Simulation summary

[r2SCAN] Cr2MnRu (Pmmm): average interband dielectric loss factor ε″ over the 800–2500 nm band = 32
[r2SCAN+rVV10] BaMgCdCl6 (P-31c): E_hull = 41 meV/atom, cohesive energy per atom = 3.66 eV atom⁻¹, mass density = 3.21 g/cc
[r2SCAN] Zr5Co4Zn (P4/mmm) (remark: metallic, and in good metals electrons carry most of the heat): Pugh's ratio B/G = 2.05, longitudinal wave velocity = 5.34 km/s, shear sound velocity = 2.90 km/s, mean acoustic wave velocity = 3.24 km/s, Debye temperature (Θ_D) = 376 K, minimum phonon thermal conductivity = 0.94 W/mK
[r2SCAN] La2ScPt3Si4 (P-4m2): absorption cross section per particle volume (C_abs/V) for a small sphere immersed in water, 400 to 700 nm = 17 μm²/μm³, absorption cross section per particle volume (C_abs/V) for a small sphere immersed in water, 700 to 1350 nm = 6.9 μm²/μm³
[r2SCAN] Ca3(PO4)2 (R-3m): shear modulus = 49.3 GPa, elastic modulus (E) = 129 GPa, Poisson's ratio σ = 0.31, mass density = 3.48 g/cc, B = 112 GPa, Ranganathan–Ostoja-Starzewski anisotropy index = 0.58; vs experiment: density 3.447 g/cm³ (γ (tuite), polycrystal, natural mineral, X-ray density for ideal composition, synchrotron X-ray diffraction), bulk modulus 100.2 GPa (powder, 300 K, synchrotron XRD in diamond-anvil cell to 40 GPa); Ca3(PO4)2 (hexagonal, R3c): Young's modulus 100 GPa (ceramic)
[r2SCAN] CeNiPH2 (P6_3/mmc): total magnetic moment per atom = 0.00 μB per atom
[r2SCAN+rVV10] Sr2Cu2Cl7 (C2/m): electron band mass = 3.00 m_0
[r2SCAN] Pd5In3 (Cmmm) (remark: metallic, and in good metals electrons carry most of the heat): Pugh's ratio B/G = 3.81, longitudinal wave velocity = 4.20 km/s, shear sound velocity = 1.85 km/s, mean acoustic wave velocity = 2.09 km/s, Debye temperature (Θ_D) = 243 K, minimum phonon thermal conductivity = 0.67 W/mK
[r2SCAN] UAu2 (P6/mmm): abs(m_spin) on U (SOC) = 2.21 μ_B
[r2SCAN] La2ZnSnS5 (Cmc2_1): shear modulus = 27.4 GPa, elastic modulus (E) = 72.3 GPa, Poisson's ratio σ = 0.32, mass density = 4.95 g/cc, B = 62.9 GPa, Ranganathan–Ostoja-Starzewski anisotropy index = 1.5
[r2SCAN shifted to the HSE06 gap] RbHgRu2O8 (C2/m): refractive index for 589 nm light polarised parallel to the b-axis = 1.44, index of refraction at 4° to the a-axis for a wavelength of 589 nm = 1.71, refractive index at 589 nm for light polarized nearly perpendicular to the ab plane = 1.98
[r2SCAN+U] GeVF4 (Pmn21): 2p orbital population per F atom (occupied states) = 5.6, barycentre of the filled part of the F 2p band referenced to the valence band edge E_v = -6.28 eV
[r2SCAN+rVV10] CaMgSb (I4/mmm): Mg–Sb nearest-neighbor distance = 3.07 Å, Ca–Sb nearest-neighbor distance = 3.19 Å
[r2SCAN+rVV10] Ti2AsTe6 (C2/m): average QTAIM charge of Ti = 1.49 e, average QTAIM charge of As = 0.19 e, average QTAIM charge of Te = -0.53 e
[r2SCAN] La2CuGa3 (Pmm2): free-carrier plasma energy without interband screening = 3.00 eV, lowest bare plasma energy over all polarisations = 2.71 eV, lowest plasmon energy = 12.77 eV, fraction of incident sunlight absorbed by an opaque specimen = 47 %, visible light transmission (VLT) through a 10 nm film = 35 %, hyperbolic bandwidth = 0.00 eV
[r2SCAN] Mg5Pt3 (C2/m): reflectance (λ = 450 nm) = 54 %, reflectance (λ = 550 nm) = 56 %, reflectance (λ = 633 nm) = 66 %, reflectance (λ = 650 nm) = 68 %